PBE predicts that PdNi2ZnSb4 [P2/m] (+3% biaxial strain in the (100) plane) has a volume per atom of 20.6 Å³ per atom. LDA gives tetragonal TaGeSi [P4mm, no. 99] a volume per atom of 14.9 Å³ per atom. PBEsol gives rhombohedral MnFeCo3Ni3 intermetallic [R-3m, no. 166] (+1.5% biaxial strain in the (0001) plane) a volume per atom of 10.9 Å³ per atom. PBEsol predicts that orthorhombic MnFe7B4 (manganese iron boride) [Cmm2, no. 35] (+1.2% biaxial strain in the (001) plane) has a volume per atom of 8.7 Å³ per atom. AM05 gives rhombohedral AuAl intermetallic [R-3m, no. 166] a volume per atom of 16.4 Å³ per atom. rev-vdW-DF2 gives CdZnTe2 [P3m1] a volume per atom of 32.8 Å³ per atom. PET-MAD-S 1.6 (machine-learned potential) gives monoclinic lead sesquioxide [P21/c, no. 14] (+2.4% uniaxial strain along [100]) a volume per atom of 15.9 Å³ per atom. Measurements on unstrained Pb2O3 (P21/c) find a volume of 15.28 Å³/atom (diffraction). r2SCAN predicts that rock-salt RbCl [Fm-3m] (at 1.5 GPa) has a volume per atom of 33.6 Å³ per atom. Measurements on RbCl (Fm-3m) at ambient pressure find a volume of 35.63 Å³/atom (diffraction).